Calculated properties

We ran HSE on CoO2 (I4/m) and found that its calculated smallest direct band-gap energy Eg,dir is 2.00 eV, its ρ_calc is 4.88 g cm⁻³ and its energy relative to the most stable decomposition products is 292 meV/atom.
We ran the study of a defect (r²SCAN+rVV10, against HSE06's band edges, with one trapped carrier's self-interaction removed) on a Li_Cd center in ordered Mg0.5Cd0.5Te (No. 115) and found that its mid-gap defect formation energy in the most favourable chemical-potential limit is 0.21 eV.
When MoF3 (R-3c) is calculated with HSE, the calculated smallest direct band-gap energy Eg,dir is 4.11 eV.
When the (100) surface of Cs2WSe4 (No. 62) is calculated with r²SCAN+rVV10, the surface formation energy is 0.2 J/m^2.
When ordered CdSe0.5S0.5 (No. 156) is calculated with r²SCAN+rVV10, the flatness of the equilibrium crystal habit is 1, the area fraction of the dominant facet family in the Wulff shape is 34 % and the area-averaged γ of the equilibrium crystal shape (ECS) is 0.55 J/m^2.
When the (110) surface of Sr3Rh4Sn4 (I-43m) is calculated with r²SCAN, the WF is 2.8 eV.
When Zn15NiW8O32 (No. 1) is calculated with r²SCAN+U, the mean atomic volume is 13 Å³ per atom.
We ran RPBE on AcAu4Zn6 (No. 187) (remark: −1.80 eV on another face) and found that its adsorption energy of OH calculated with the RPBE functional is -1.04 eV.
When the (11-20) surface of Sr4PtO6 (R-3c) is calculated with r²SCAN, the ionisation energy is 3.3 eV.
When CuPdO2 (No. 53) is calculated with r²SCAN, the net magnetization is 0.0 μ_B/atom.
When Mg2Sn2As3P (No. 5) is calculated with r²SCAN, the high-frequency dielectric constant ε∞ (r2SCAN) is 9.22.
We ran r²SCAN on the (110) surface of LiGaSi2O6 (No. 15) (atoms: as cut) and found that its ionisation potential from a semi-local functional is 7.31 eV and its electron affinity χ from a semilocal functional is 1.97 eV.
We ran r²SCAN on the (01-12) surface of LuBiO2 (No. 166) and found that its surface formation energy is 0.8 J/m^2.
When B1 TiO is calculated with r²SCAN, the ρ_calc is 5.36 g cm⁻³, the crystal binding energy relative to isolated atoms is 6.27 eV/atom and the DOS(EF) is 0.533 per eV per atom. In experiments on TiO (Fm-3m), the density is 4.93 g/cm³ (cubic) and the cohesive energy is 6.42 eV per atom (cubic, atomization enthalpy at 298 K, thermochemical cycle).
When Ca2ZnN2 (No. 139) is calculated with HSE, the calculated smallest direct band-gap energy Eg,dir is 1.95 eV, the ρ_calc is 3.59 g cm⁻³ and the energy relative to the most stable decomposition products is -97 meV/atom. Measurements on it find a smallest direct gap of 1.9 eV (crystalline Ca2ZnN2, powder).
We ran r²SCAN+rVV10 on ordered Cd0.25Zn0.75Se (No. 121) and found that its ρ_calc is 5.45 g cm⁻³ and its crystal binding energy relative to isolated atoms is 2.94 eV/atom.
When ordered Sc4.5In1.5N (No. 123) is calculated with r²SCAN+rVV10, the modulus of rigidity is 73 GPa and the modulus of elasticity in tension is 175 GPa.
When Li2Ni3Si3O10 (C2/c) is calculated with r²SCAN+U, the E_form is -2.4 eV/atom.
When LaBiO3 (R3c) is calculated with G₀W₀@r²SCAN (with r²SCAN's spin-orbit coupling added), the minimum vertical band gap from one-shot GW with spin-orbit coupling is 4.43 eV and the calculated offset of the smallest direct gap above the band gap in G0W0 with SOC is 0.11 eV.
We ran r²SCAN on the (010) surface of Pb3O5 (No. 64) (remark: with the H2O split) and found that its E_ads(H2O) on a metal or metalloid ion is -1.17 eV.
When Al48Ge11O94(CO2) (No. 12) is calculated with r²SCAN, the E_form is -2.9 eV/atom.
We ran r²SCAN+rVV10 on the (10-13) surface of NaTl (No. 194) and found that its WF is 3.0 eV.
We ran r²SCAN on a V_La× center in orthorhombic LaInO3 and found that its net magnetic moment of the vacancy supercell relative to the pristine supercell is 1 Bohr magnetons.
When Cd3BeTe4 (No. 215) is calculated with HSE, the calculated smallest direct band-gap energy Eg,dir is 2.09 eV.